First-principles data

1. indium gallium aluminum antimonide In2GaAl2Sb5 [Cm, no. 8], -3% biaxial strain in the (001) plane: optB88-vdW hole mass (harmonic mean over directions) 0.072 m_e
2. hafnium titanium sulfide Hf2TiS6 [C2/m, no. 12], -2% biaxial strain in the (001) plane: r²SCAN+D3(BJ) lattice constant a 18.08 Å, lattice constant b 3.485 Å, lattice constant c 5.851 Å, density 5.380 g/cm³, mean distance to the nearest neighbour 2.459 Å, shortest distance from Hf to its first shell of neighbours 2.492 Å
3. Ti-Ni-Cu compound TiNi2Cu [Fm-3m, no. 225], on the lattice of TiNi2Au: GGA-PBEsol magnetic moment 0.0 μB per atom
4. Co-Ni-Pd compound CoNi4Pd5 [P-6m2, no. 187]: GGA-PBE (remark: doubtful: the run may have ended in a false, metastable or unconverged electronic or spin state) density of states within about 0.2 eV of the Fermi level 2.631 states/eV per atom, spin polarisation near the Fermi level -20.92 %, largest spin moment on one atom 0.858 μB
5. Ni-Cu-Sn compound Ni3Cu3Sn2 [Pmm2, no. 25]: PET-OMat-S (machine-learned potential) lowest optical phonon at the zone centre (negative if imaginary) 90.95 cm⁻¹
6. HgMnF4 [P-43m]: GGA-PBEsol volume 18 Å³ per atom
7. hcp Mg, at 3 GPa: LDA (VWN) mean Fermi velocity 9.995 10⁵ m/s
8. AuSbAsBr [P3m1, no. 156], at 2 GPa: GGA-PBE volume 24 Å³ per atom
9. LiBiWO6 [Imma], on the lattice of LiSbWO6: r²SCAN electron effective mass 0.85 electron masses
10. costibite CoSbS [Pmn21]: r²SCAN+rVV10 density of states within about 0.2 eV of the Fermi level 0.086 states/eV per atom
11. B2CS [R3m]: DFT-LDA electron effective mass 0.35 electron masses
12. Sn8C7Ge [P3m1, no. 156], +0.8% biaxial strain in the (0001) plane: GGA-PBE density of states within about 0.4 eV of the Fermi level 0.126 states/eV per atom
13. fluorite-type PtSn2 [Fm-3m, no. 225]: rSCAN volume 23 Å³ per atom; vs experiment: volume 22.19 Å³/atom (diffraction)
14. marcasite-type OsSb2: r²SCAN volume 22 Å³ per atom; vs experiment: volume 21.24 Å³/atom (298 K, diffraction)
15. CoAg3 [Pmm2]: EAM (force field) bulk modulus 117 GPa
16. hafnium molybdenum rhenium sulfide HfMo2ReS8 [P3m1, no. 156]: PBE+D3(BJ) formation energy -0.9 eV per atom